MnCo3Ga4 (P4/mmm), +3% uniaxial strain along [001], other dimensions held / HSE06 / mean density of states in a window of roughly ±0.2 eV centred on E$_{F}$ 0.302 states/eV per atom / spin polarization ratio near the Fermi energy -31.60 % / largest atomic spin magnetic moment 4.288 μB / strain energy E$_{s}$ 1.214 meV per atom / tension-positive uniaxial stress 1.300 GPa
ScInAl2N4 (P2/m) / r2SCAN / E$_{f}$ -1.16 eV per atom
RhAu$_{2}$Zn$_{4}$ (I4/mmm, tetragonal) / LAK / mean density of states in a window of roughly ±0.2 eV centred on E$_{F}$ 0.281 states/eV per atom
Fe$_{4}$Ga$_{4}$SiGe (C2/m, monoclinic) / r2SCAN (remark: not the ground state) / E$_{f}$ -0.04 eV per atom
InGa$_{3}$PSb$_{2}$As (Pmm2, orthorhombic), -3% uniaxial deformation along [001] / WC / calculated E$_{gap}$ 0.00 eV
GeSi$_{9}$C$_{2}$ (Pmm2, orthorhombic), +0.8% uniaxial deformation along [100] / PET-MAD-S 1.6 (machine-learned potential) / V/N 16.5 Å³ per atom
CsKBaMnBr$_{6}$ (P3m1, trigonal) / LDA (remark: doubtful: it includes the strain energy of another functional's geometry) / E$_{f}$ -1.71 eV per atom
VNiSi (C2/m) / r2SCAN / E$_{f}$ -0.45 eV per atom
CoAg5 (Cmmm) / EAM (force field) (remark: not the ground state) / bulk modulus B 116 GPa
Cd$_{5}$Se$_{2}$Te$_{3}$ (R3m, rhombohedral) / MACE-MPA-0+D3(BJ) (machine-learned potential) (remark: without LO-TO splitting) / top zone-centre optical mode 184 cm⁻¹
SnTiS$_{2}$Se$_{2}$ (P3m1, trigonal), at p = 6 GPa / r2SCAN+rVV10 / lattice parameter a 3.549 Å / length of lattice vector c 22.35 Å / crystallographic density D$_{x}$ 5.295 g/cm³ / average nearest-neighbor distance 2.511 Å / minimum first-shell distance around S 2.411 Å / distance from S to its farthest first-shell neighbor 2.532 Å
MgAg$_{2}$PbS$_{4}$ (P$\bar{4}$2m, tetragonal) / PBEsol (remark: without LO-TO splitting) / top zone-centre optical mode 332 cm⁻¹
TiNbMo$_{6}$ (P4/mmm, tetragonal) / rev-vdW-DF2 / V/N 15.8 Å³ per atom
Ti2Pt2GeSi (P-4m2), +2.4% biaxial strain in the (001) plane / TPSS / strain energy E$_{s}$ 8.962 meV per atom / average in-plane stress (tensile positive) 4.345 GPa
KAgF$_{2}$ (P6$_{3}$/mmc, hexagonal) / G0W0+BSE / binding energy E$_{bind}$ of the lowest momentum-direct exciton 1.755 eV / real part of the complex refractive index at 589 nm with excitonic effects 1.562
Ba$_{2}$Ca$_{2}$P$_{2}$O (I4/mmm, tetragonal), in the Ba$_{2}$Sr$_{2}$P$_{2}$O lattice / PBEsol / calculated min. direct gap 0.625 eV
Tl$_{4}$Bi (P$\bar{3}$m1, trigonal) / PET-OMat-S (machine-learned potential) / single-crystal elastic constant C44 4.55 GPa / Hill-averaged Poisson ratio 0.450
BaNiZnF$_{6}$ (P312, trigonal) / HSE06 / V/N 15.5 Å³ per atom
ZnAu$_{2}$Sn (Pm, monoclinic) / SevenNet-l3i5 (machine-learned potential) (remark: doubtful: it relaxed to a cell whose proportions differ from the given one's by over 8%) / Voigt–Reuss–Hill shear modulus 8.96 GPa / E$_{Hill}$ 25.84 GPa / Hill-averaged Poisson ratio 0.441 / polycrystalline longitudinal sound velocity 2.708 km/s / S-wave velocity of the polycrystalline material 0.880 km/s / Debye temperature (elastic) 108.6 K
BaRuTe (P-6m2) / LDA (remark: without LO-TO splitting) / top zone-centre optical mode 229 cm⁻¹
TiMo2Pt2Al3 (P4mm) / HISS+SOC / mean density of states in a window of roughly ±0.2 eV centred on E$_{F}$ 0.263 states/eV per atom
CdIn$_{2}$SnO$_{6}$ (R$\bar{3}$, rhombohedral) / PBEsol / calculated E$_{gap}$ 0.85 eV
yttrium niobate (I4$_{1}$/amd, tetragonal), +4.5% shear, axes [100] and [001] / r2SCAN / average nearest-neighbor distance 1.910 Å / minimum first-shell distance around O 1.826 Å / distance from O to its farthest first-shell neighbor 1.859 Å
Sc$_{2}$InAlN$_{4}$ (P4mm, tetragonal), +1.5% (001) biaxial strain / TPSSh / calculated min. direct gap 1.148 eV
NbCo$_{5}$ (Cmmm, orthorhombic) / MACE-MPA-0 (machine-learned potential) / E$_{f}$ -0.05 eV per atom
ZrTi3Zn2N2 (Pm) / AM05 / mean density of states in a window of roughly ±0.4 eV centred on E$_{F}$ 0.556 states/eV per atom
spinel MgV$_{2}$O$_{4}$, +0.8% uniaxial deformation along [001] / HSE06 (remark: not the ground state) / largest atomic spin magnetic moment 1.864 μB; vs expt.: MgV2O4 (Fd-3m): ordered moment = 0.47 μB (for V, the component along c, at a low temperature, by neutron diffraction, on a single crystal)
K$_{5}$AgO$_{2}$Te (P4/mmm, tetragonal) / r2SCAN / static k value 6.7
YScGaN$_{3}$ (P3m1, trigonal) / PBEsol / effective mass of electrons 0.35 m_e
Ga$_{7}$NAs$_{6}$ (R3m, rhombohedral), in the Ga$_{7}$NP$_{6}$ lattice / HSE06 / calculated E$_{gap}$ 0.00 eV
Tl$_{2}$SrPb$_{2}$Se$_{4}$ (C2/m, monoclinic), in the Cs$_{2}$SrPb$_{2}$Se$_{4}$ lattice / SevenNet-l3i5 (machine-learned potential) (remark: without LO-TO splitting) / top zone-centre optical mode 163 cm⁻¹
LaCuZnGa$_{2}$ (I$\bar{4}$m2, tetragonal) / PBEsol+SOC / calculated E$_{gap}$ 0.00 eV